First-principles data

HSE06 hybrid DFT run on Cu2CdSiTe4 in Pmn21 finished: calculated least direct gap = 1.39 eV
r2SCAN meta-GGA run on spinel manganese thiochromite in Fd-3m finished: calculated least direct gap = 1.48 eV
HSE06 hybrid DFT run on Ba4MgSi2N6 in Fddd finished: calculated least direct gap = 2.75 eV, density = 5.22 g/cm³, energy above competing phases = -17 meV/atom
r2SCAN+U+rVV10 run on NiMn3O8 in R-3m finished: calculated least direct gap = 1.40 eV
HSE06 hybrid DFT run on NaInTe2 in Ibam finished: calculated least direct gap = 1.72 eV, density = 5.08 g/cm³
HSE06 hybrid DFT run on CaMg2Sb2 in P-3m1 finished: calculated least direct gap = 2.05 eV, density = 3.88 g/cm³, energy above competing phases = -95 meV/atom [measured: density = 3.95 g/cm³ (Al2CaSi2 type, direct density measurement)]
HSE06 hybrid DFT run on Ga3AlO6 in R-3 finished: calculated least direct gap = 5.42 eV [measured: Al0.5Ga1.5O3 (alloy, monoclinic beta, C2/m): band gap = 5.15 eV (film, XPS energy loss onset)]
HSE06 hybrid DFT run on LaHfSbO6 in P312 finished: calculated least direct gap = 5.30 eV, calculated band gap with spin-orbit coupling = 5.25 eV, density = 6.86 g/cm³, energy above competing phases = 31 meV/atom
HSE06 hybrid DFT run on alpha-quartz beryllium difluoride finished: calculated least direct gap = 11.05 eV
HSE06 hybrid DFT run on Zn5In2Te8 in I-4m2 finished: calculated least direct gap = 1.48 eV, calculated band gap with spin-orbit coupling = 1.22 eV
HSE06 hybrid DFT run on C6Te2F12 in P21/c finished: calculated least direct gap = 3.02 eV
HSE06 hybrid DFT run on Pb3V2O8 in P21/c finished: calculated least direct gap = 4.17 eV, calculated band gap with spin-orbit coupling = 3.99 eV
HSE06 hybrid DFT run on MgZnTe2 in P-4m2 finished: calculated least direct gap = 2.49 eV, calculated band gap with spin-orbit coupling = 2.20 eV
HSE06 hybrid DFT run on TlAgO2 in R-3m finished: calculated least direct gap = 0.80 eV, calculated band gap with spin-orbit coupling = 0.35 eV, density = 8.82 g/cm³, energy above competing phases = -15 meV/atom
HSE06 hybrid DFT run on Sr5O4 in I4/m finished: calculated least direct gap = 1.47 eV, calculated band gap with spin-orbit coupling = 0.56 eV
HSE06+D3 run on ZnAlAsS in R3m finished: calculated least direct gap = 2.34 eV, calculated band gap with spin-orbit coupling = 2.24 eV, density = 4.00 g/cm³, energy above competing phases = 3 meV/atom
HSE06 hybrid DFT run on In4As3P in Pmm2 finished: calculated least direct gap = 0.64 eV, calculated band gap with spin-orbit coupling = 0.54 eV
HSE06 hybrid DFT run on rutile stannic oxide finished: calculated least direct gap = 2.92 eV [measured: band gap = 3.5 eV (rutile)]
HSE06 hybrid DFT run on LaPdI in P-3m1 finished: calculated least direct gap = 0.96 eV, calculated band gap with spin-orbit coupling = 0.81 eV, density = 5.85 g/cm³, energy above competing phases = 21 meV/atom
HSE06+D3 run on K2SnSe3 in P-1 finished: calculated least direct gap = 2.67 eV, calculated band gap with spin-orbit coupling = 2.61 eV, density = 3.87 g/cm³, energy above competing phases = 26 meV/atom [measured: density = 3.53 g/cm³ (triclinic, single crystal, calculated from X-ray cell)]
HSE06 hybrid DFT run on 3R-molybdenum(IV) sulfide in R3m finished: calculated least direct gap = 2.14 eV, calculated band gap with spin-orbit coupling = 1.41 eV
HSE06 hybrid DFT run on pyrochlore terbium tin oxide (remark: 4f levels left out) finished: calculated least direct gap = 4.54 eV, calculated band gap with spin-orbit coupling = 4.52 eV
HSE06 hybrid DFT run on Bi2SnSe4 in R-3m finished: calculated least direct gap = 0.94 eV, calculated band gap with spin-orbit coupling = 0.34 eV
HSE06 hybrid DFT run on CaC2S2O6F6 in R-3 finished: calculated least direct gap = 8.72 eV
HSE06 hybrid DFT run on NiWO4 in P2/c finished: calculated least direct gap = 4.20 eV, density = 7.94 g/cm³, energy above competing phases = -46 meV/atom [measured: NiWO4 (P2/c): smallest direct gap = 3.0 eV (nanostructure, UV-Vis-NIR absorbance)]
r2SCANh run on Hg3ZnSe4 in I-42m finished: calculated least direct gap = 0.35 eV, density = 7.43 g/cm³, energy above competing phases = 7 meV/atom
HSE06 hybrid DFT run on MgP2 in C2/c finished: calculated least direct gap = 1.43 eV
HSE06 hybrid DFT run on RuGa2 in Fddd finished: calculated least direct gap = 1.50 eV
HSE06 hybrid DFT run on SrZnPF in P4/nmm finished: calculated least direct gap = 1.71 eV, calculated band gap with spin-orbit coupling = 1.69 eV
HSE06+D3 run on Bi3InS6 in R3m finished: calculated least direct gap = 1.27 eV, density = 6.51 g/cm³, energy above competing phases = 52 meV/atom
HSE06 hybrid DFT run on Te7O6F30 in R-3 finished: calculated least direct gap = 4.77 eV
HSE06 hybrid DFT run on BaAg2Te2 in Pnma finished: calculated least direct gap = 1.47 eV